Simulation summary

We ran PBE0 on columbite Nb2CaO6 and found that its energy of formation is -2.99 eV/atom. Measurements on it find a formation enthalpy of -2664 kJ/mol (powder, 298.15 K).

We ran SCAN on CaMg2 (space group P63/mmc) and found that its energy of formation is -0.11 eV/atom. Experimentally, it has a formation enthalpy of -39.7 kJ/mol (C14).